bixbyite-type Tm₂S₃
functional: optB86b-vdW
volume: 24.1 Å³/atom
measured: volume = 24.35 Å³/atom (diffraction)

CsTmCdTe₃ in Cmcm
functional: LAK
volume: 39.2 Å³/atom
measured: volume = 36.54 Å³/atom (293 K, diffraction)

ZrNiSn half-Heusler
functional: GGA-PBEsol
energy of formation: -0.75 eV/atom

RbAuCl4 in C2/c
functional: LAK
energy of formation: -1.23 eV/atom
measured: formation enthalpy = -614 kJ/mol, or -1.06 eV/atom (isoperibol solution calorimetry)

PbB4O7 in Pmn21
functional: RPBE
volume: 9.1 Å³/atom
measured: volume = 8.58 Å³/atom (293 K, diffraction)

scheelite-type NaIO₄ in I4₁/a
functional: LDA
static permittivity: 10.2
measured: static permittivity = 6.3 (scheelite structure, polycrystal, 298 K)

CaWO4 in I41/a
functional: AM05
remark: without LO-TO splitting
top optical phonon: 911 cm-1
measured: highest zone-centre phonon = 911 cm⁻¹ (room-temperature Raman scattering)

α-AgGaO2 in R-3m
functional: r²SCAN
volume: 12.0 Å³/atom
measured: AgGaO2 (Pna21): volume = 13.59 Å³/atom (293 K, diffraction)